WO3 (Pm-3m), -0.8% biaxial strain in the (110) plane by DFT-LDA (remark: doubtful) → cell volume per atom 13.2 Å3/atom [lab value: unstrained WO3 (P21/c): volume = 13.22 Å³/atom (diffraction)]
Pb₂ZrSnO₆ (P4/mmm, tetragonal) by revPBE → cell volume per atom 14.8 Å3/atom
spinel trizirconium tetranitride by DFT (PBE) → cell volume per atom 13.7 Å3/atom [lab value: Zr3N4 (I-43d): volume = 10.94 Å³/atom (diffraction)]
WMoP₂As₂ (Cm, monoclinic) by vdW-DF-cx → cell volume per atom 16.0 Å3/atom
MnZnS₂ (Cm, monoclinic) by PET-OMat-S (machine-learned potential) → cell volume per atom 21.2 Å3/atom
quartz (silicon(IV) oxide) (P3₂21, trigonal) by Vashishta (force field) → cell volume per atom 12.6 Å3/atom [lab value: volume = 12.55 Å³/atom (diffraction)]
NbWAl₁₀ (P312, trigonal) by DFT (PBE) → cell volume per atom 15.9 Å3/atom
Sn₄ZnTe₅ (I4/mmm, tetragonal) by BLYP → cell volume per atom 34.4 Å3/atom
PbMg₃S₄ (R3m, rhombohedral) by MACE-MPA-0 (machine-learned potential) → cell volume per atom 26.0 Å3/atom
HfNb₂TiO₈ (Pm, monoclinic), under uniaxial strain of -1.2% in the [100] direction by r2SCAN meta-GGA → cell volume per atom 11.6 Å3/atom
LiNbO3-type lithium metatantalate by DFT (PBE) → cell volume per atom 10.8 Å3/atom [lab value: volume = 10.57 Å³/atom (293 K, diffraction)]
ε-LiV₂O₅ by PBE+D3(BJ) → cell volume per atom 11.7 Å3/atom [lab value: LiV2O5 (Cmcm): volume = 12.53 Å³/atom (diffraction)]
cubic gallium(III) antimonide by DFT (PBEsol) → cell volume per atom 28.5 Å3/atom
Ti₄AlC₂As (P6̄m2, hexagonal), under uniaxial strain of +3% in the [11̄00] direction by r2SCAN meta-GGA → cell volume per atom 13.8 Å3/atom
MnCoPdNi (Pmmm), -2% biaxial strain in the (100) plane by DFT (PBE) → cell volume per atom 12.5 Å3/atom
HoMn₁₂B₆ (R3̄m, rhombohedral) by DFT (PBE) → cell volume per atom 10.3 Å3/atom
SrPtSb (P6̄m2, hexagonal) by PET-MAD-S 1.6 (machine-learned potential) → cell volume per atom 26.9 Å3/atom
HfGe₃ (I4/mmm, tetragonal) by r2SCAN meta-GGA → cell volume per atom 18.4 Å3/atom
hafnium(IV) oxide (HfO₂) (P4₂/nmc, tetragonal), (110) in-plane biaxial strain of +1% by WC → cell volume per atom 11.1 Å3/atom [lab value: unstrained HfO2 (P21/c): volume = 11.53 Å³/atom (diffraction)]
LaCuPb (P63/mmc) by DFT (PBEsol) → cell volume per atom 24.8 Å3/atom
PbTiCSe (R3m, rhombohedral), (0001) in-plane biaxial strain of +1.5% by rev-vdW-DF2 → cell volume per atom 25.1 Å3/atom
SrFe₃O₄ (R3̄c, rhombohedral) by PBE+U → cell volume per atom 12.9 Å3/atom
CSi₇ (Amm2, orthorhombic), (100) in-plane biaxial strain of +2.4% by DFT (PBEsol) → cell volume per atom 17.9 Å3/atom
Hf₄AuCu (C2/m, monoclinic), (001) in-plane biaxial strain of -3% by DFT (PBEsol) → cell volume per atom 18.5 Å3/atom